Calculations on the Mo5W2 (110) surface (space group C2/m, no. 12) (4.3 Å film) with GGA-PBE yield a mean distance to the nearest neighbour of 2.486 Å, a distance between the film's outermost nuclei of 3.180 Å and a shortest distance between two atoms of 2.466 Å. With GGA-PBE, we obtain for orthorhombic MoGe2 an energy of formation of -0.15 eV/atom. Calculations on the ordered Ga0.75Al0.25As (11-20) surface (space group P3m1, no. 156) (6.1 Å film) with GGA-PBE yield an electron affinity of 4.44 eV. Calculations on a sheet of ordered W0.5Mo0.5O3 (space group Pmc21, no. 26) (1 layer) with rev-vdW-DF2 (remark: doubtful) yield an electron affinity of 7.84 eV. Calculations on a neutral vacancy on the Zn sublattice (site 2 of 5) in Zn5S3SeTe (space group Imm2, no. 44) (30-atom cell, from the pure elements) with r²SCAN yield a defect formation energy of 2.31 eV. With PBE+D3(BJ), we obtain for Pb on the Sb site in Sb2S3 (space group R-3m, no. 166) (under -0.5% of biaxial strain in the (0001) plane, 12.5% Pb) a lattice constant a of 3.863 Å, a lattice constant c of 27.16 Å, a mean distance from the doped site to its 6 nearest neighbours of 2.881 Å and a change in volume per atom of -0.604 %. Calculations on zinc-blende BeSe with PBEsol+D3 yield a hole mass (harmonic mean over directions) of 0.340 m_e. Calculations on Pb on the Li site in half-Heusler ZnLiP (1 in 16) with PET-OMat-S (machine-learned potential) yield a substitution energy of 3.95 eV. With LDA, we obtain for a sheet of SnHfS4 (space group P2/m, no. 10) (1 layer) an electron affinity of 6.51 eV. Calculations on Pb substituting for Fe in Sc2BiFeO6 (space group R3) (1 in 4) with GGA-PBEsol yield a lattice constant a of 5.487 Å, a lattice constant c of 14.34 Å, a mean distance from the doped site to its 6 nearest neighbours of 2.201 Å and a change in volume per atom of 3.090 %. With r²SCAN, we obtain for Zn17LuY (space group R3m, no. 160) a density of states within about 0.4 eV of the Fermi level of 0.222 states/eV per atom and an energy of mixing from Y2Zn17 and Lu2Zn17 in the R-3m structure of 0.328 meV/atom. With r²SCAN, we obtain for the ordered Hf0.6Zr0.4N (010) surface (space group Immm, no. 71) (4.5 Å film) a work function of 2.72 eV. With r²SCAN, we obtain for As on the Se site (next to 3 Ga) in Ga2InScSe6 (space group P-3m1, no. 164) (1 in 18) a density of states within about 0.4 eV of the Fermi level of 0.260 states/eV per atom. With SevenNet-l3i5 (machine-learned potential), we obtain for Al3YF12 (space group Im-3m, no. 229) a transverse speed of sound in a polycrystal of 4.009 km/s and an elastic Debye temperature of 550.1 K. Calculations on a sheet of SnSb2Te4 (space group R-3m, no. 166) (1 layer) with r2SCAN+rVV10 yield a calculated band gap of 0.82 eV. Calculations on Ti2HfCN2 (space group I4/mmm) with GGA-PBE (remark: without LO-TO splitting) yield a top optical phonon of 623 cm-1. Calculations on the (001) surface of Ni3Sn2Sb2 (space group C2/m) (15.1 Å film) with GGA-PBEsol yield a density of states within about 0.2 eV of the Fermi level of 0.445 states/eV per atom. With GGA-PBE, we obtain for the NiCoTi2Si2 (100) surface (space group Pmn21, no. 31) (7.3 Å film) a density of states within about 0.2 eV of the Fermi level of 1.091 states/eV per atom. With GGA-PBE, we obtain for K on the Sr site in Be3SrO4 (space group P-62c, no. 190) (1 in 6) a lattice constant a of 4.637 Å, a lattice constant c of 8.990 Å, a mean distance from the doped site to its 17 nearest neighbours of 2.918 Å and a change in volume per atom of 0.381 %. With rev-vdW-DF2, we obtain for SnGeSSe (space group P21/m, no. 11) a calculated band gap of 0.68 eV. Calculations on chalcopyrite GaAgS2 (space group I-42d, no. 122) with HSE06@PBE yield a calculated smallest direct gap of 2.128 eV. Measurements on it find a band gap of 2.7 eV. Calculations on AlIn5N6 (space group P-4m2, no. 115) with GGA-PBEsol yield a lattice constant a of 3.449 Å, a lattice constant c of 14.68 Å, a density of 6.516 g/cm³, a mean distance to the nearest neighbour of 2.099 Å and a mean distance from Al to its 4 nearest neighbours of 1.949 Å. Calculations on Ir4ScSm (space group F-43m, no. 216) with r²SCAN (remark: doubtful) yield a density of states within about 0.4 eV of the Fermi level of 1.634 states/eV per atom and a spin polarisation near the Fermi level of 68.08 %. Calculations on HfSnSe2S2 (space group Cm) with PBE+D3(BJ) (remark: doubtful) yield a mean electron mass of 0.45 m_e. Calculations on the RhLaSi3 (100) surface (space group I4mm, no. 107) (4.2 Å film) with GGA-PBEsol yield a surface energy of 1.43 J/m2. Calculations on As substituting for P (next to 6 Mn and 3 Ni) in MnNiP (space group P-62m) (1 in 9) with r²SCAN yield a density of states within about 0.4 eV of the Fermi level of 0.471 states/eV per atom, a spin polarisation near the Fermi level of 0.12 %, a net spin moment of the cell of 32.58 μB and a largest spin moment on one atom of 3.537 μB. With GGA-PBEsol, we obtain for Na2SiO3 (space group Cmc21) a volume of 12.9 Å³/atom. Experimentally, it has a volume of 12.58 Å³/atom (diffraction). With r²SCAN, we obtain for the (100) surface of TaNb4Ru5 (space group C2/m) (13.2 Å film) a surface energy of 2.48 J/m2. With GGA-PBEsol, we obtain for a neutral Sn-on-Ge antisite (site 3 of 9) in SnGe9 (space group R3m) (30-atom cell) a density of states within about 0.4 eV of the Fermi level of 0.061 states/eV per atom. Calculations on a sheet of ordered Mo0.5W0.5S2 (space group Cm, no. 8) (3 layers) with LDA (remark: doubtful) yield a mean electron mass of 0.82 m_e. With HSE06@PBE, we obtain for a sheet of MoWS2Se2 (space group Cm, no. 8) (2 layers) (remark: doubtful) an electron affinity of 3.56 eV. Calculations on N on the S site (next to 3 Hf) in NbHfS4 (space group P-3m1, no. 164) (25% N) with r2SCAN+D3(BJ) yield a lattice constant a of 3.347 Å, a lattice constant c of 10.96 Å, a mean distance from the doped site to its 3 nearest neighbours of 2.066 Å and a change in volume per atom of -14.64 %.